formula  space group  system  method  volume [Å^3/atom]  observed
V4CrGa3  P4/mmm  -  r2SCAN  14  -
AgCs4Cu4F24Hf2Zn  C2/m  -  r2SCAN+U  17  -
hafnium oxide  P-3m1  treated as non-magnetic  r2SCAN  15  HfO2 (P21/c): volume = 11.53 Å³/atom (diffraction)
I3InV  R3c  -  r2SCAN+U+rVV10  35  -
HHfO  P4/nmm  -  r2SCAN+rVV10  10  -
ScGaSb2  Pnma  -  r2SCAN+rVV10  26  -
GeMg2P4Sn  I-4  -  r2SCAN  24  -
BaSe  Immm  -  r2SCAN+rVV10  32  BaSe (Fm-3m): volume = 35.94 Å³/atom (diffraction)
TiSeF8  P21/c  -  r2SCAN+rVV10  13  -
half-Heusler BiPdSc  -  -  r2SCAN  23  -
As2Sb4Te3  P-3m1  -  r2SCAN+rVV10  30  -
Nb5N4  R-3m  -  r2SCAN  12  -